DFT results

Task: estimate the rigid-ion Morse (force field) result for ZrGeO4 (space group I41/a) (+1.5% biaxial strain in the (001) plane) (remark: without LO-TO splitting).
Answer: top optical phonon 870 cm⁻¹
As measured, unstrained ZrGeO4 (I41/a) has a highest zone-centre phonon of 802 cm⁻¹ (powder, Raman spectroscopy).

Task: estimate the r2SCAN meta-GGA result for K6AgAuO2 (space group P-6m2).
Answer: mean electron mass 0.73 electron masses

Task: estimate the RS-DDH result for BaSrO4 (space group Cmmm) (+0.5% biaxial strain in the (100) plane).
Answer: calculated band gap 5.5 eV

Q: What does PET-OMat-S (machine-learned potential) give for Sr₂Zn₂In₂GaSn₃ (space group C2) (remark: without LO-TO splitting)?
A: The top optical phonon is 186 cm⁻¹.

Q: What does PET-OMat-S (machine-learned potential) give for chalcopyrite GaAlN₂ (-2.25% biaxial strain in the (001) plane)?
A: The energy relative to the unstrained cell is 10.36 meV/atom and the mean in-plane stress, positive in tension is -6.772 GPa.

Task: estimate the B1WC result for MgCdTeS (space group Pm) (+1.8% shear strain between [001] and [010]).
Answer: calculated band gap 2.0 eV

Q: What does MACE-MPA-0 (machine-learned potential) give for PbMg₂SeTe₂ (space group Cm) (remark: without LO-TO splitting)?
A: The top optical phonon is 261 cm⁻¹.

Task: estimate the MACE-MPA-0 (machine-learned potential) result for BaAu2SnTe2Se2 (space group C2) (remark: without LO-TO splitting).
Answer: top optical phonon 193 cm⁻¹

Task: estimate the SCAN result for the sodium strontium iodide Na₂SrI₄ (space group C2/m) (remark: doubtful: it includes the strain energy of another functional's geometry).
Answer: energy of formation -1.8 eV per atom

Task: estimate the PET-OMAD-S (machine-learned potential) result for La₂AsSe (space group R-3m).
Answer: shear modulus (Hill average) 18.52 GPa, Young's modulus (Hill average) 51.28 GPa, elastic constant C11 102.2 GPa, elastic constant C12 51.84 GPa, elastic constant C13 70.43 GPa and elastic constant C33 77.16 GPa

Task: estimate the HSE06 hybrid DFT result for PbAs₂S₄ (space group R-3m).
Answer: calculated smallest direct gap 1.401 eV

Q: What does HSE06 hybrid DFT give for the zinc indium aluminum telluride ZnInAlTe₄ (space group I-4)?
A: The calculated smallest direct gap is 1.934 eV.

Q: What does HISS give for the Y-Zn-In compound Y₂ZnIn (space group P4/mmm)?
A: The volume is 25 Å³ per atom.

Q: What does r2SCAN meta-GGA give for the calcium platinum nitride CaPtN (space group P4₂/mmc) (+3% biaxial strain in the (110) plane) (remark: without LO-TO splitting)?
A: The top optical phonon is 872 cm⁻¹.

Q: What does HSE06 hybrid DFT give for fluorite-type PtSn₂ (space group Fm-3m) (remark: doubtful)?
A: The density of states within about 0.4 eV of the Fermi level is 0.258 states/eV per atom.

Q: What does HSE06 hybrid DFT give for the Ag-Cu-Al compound Ag₃CuAl₂ (space group P3m1)?
A: The energy of formation is 0.0 eV per atom.

Q: What does DFT (PBEsol) give for Cs₂Li₂SeTe (space group P4mm)?
A: The elastic constant C13 is 12.93 GPa, the elastic constant C33 is 28.43 GPa, the elastic constant C44 is 8.49 GPa, the Poisson's ratio (Hill average) is 0.253, the longitudinal speed of sound in a polycrystal is 2.792 km/s and the transverse speed of sound in a polycrystal is 1.606 km/s.

Q: What does DFT (PBEsol) give for the rhodium silicide RhSi₂ (space group Fm-3m) (remark: without LO-TO splitting)?
A: The top optical phonon is 292 cm⁻¹.

Q: What does DFT (PBEsol) give for the Ni-Cu-In compound NiCuIn₄ (space group P4/mmm)?
A: The volume is 20 Å³ per atom.

Task: estimate the DFT (PBEsol) result for B₂NP (space group I-42d).
Answer: mean electron mass 0.33 electron masses

Task: estimate the optB88-vdW result for V₂O₂IBr₃ (space group P1).
Answer: largest spin moment on one atom 1.039 μB

Task: estimate the HSE06 hybrid DFT result for the calcium indium iron fluoride CaInFeF₆ (space group P3m1) (remark: doubtful: two programs disagree under PBEsol).
Answer: mean distance from the Ca site to its 12 nearest neighbours 3.024 Å

Task: estimate the DFT (PBEsol) result for LiCa₂SbO (space group P4/mmm).
Answer: volume 19 Å³ per atom

Task: estimate the r2SCAN meta-GGA result for the rubidium lithium iridium bromide Rb₂LiIrBr₆ (space group P-3m1).
Answer: static permittivity 8

Q: What does PBEsol+D3(BJ) give for HgZn₄STe₄ (space group R3m)?
A: The energy of formation is -0.2 eV per atom.

Task: estimate the DFT (PBEsol) result for the Ag-Cu compound Ag₃Cu (space group I4/mmm).
Answer: energy of formation 0.1 eV per atom

Q: What does DFT (PBEsol) give for the lithium beryllium arsenide LiBeAs (space group P4/nmm) (-3% biaxial strain in the (100) plane) (remark: without LO-TO splitting)?
A: The top optical phonon is 586 cm⁻¹.

Task: estimate the r2SCAN meta-GGA result for MgAs2 (space group P21/m).
Answer: energy of formation -0.2 eV per atom

Task: estimate the PET-OMat-S (machine-learned potential) result for AgTaWMo (space group Pm) (remark: without LO-TO splitting).
Answer: top optical phonon 197 cm⁻¹

Q: What does HSE12s give for Li₂CaOS (space group P4/mmm)?
A: The volume is 14 Å³ per atom.

Task: estimate the DFT (PBEsol) result for CuAl₃P₂Se₂ (space group P-4m2).
Answer: bulk modulus 80 GPa

Task: estimate the EAM (force field) result for the Ta-Pd compound Ta₈Pd (space group I4/mmm).
Answer: bulk modulus 183 GPa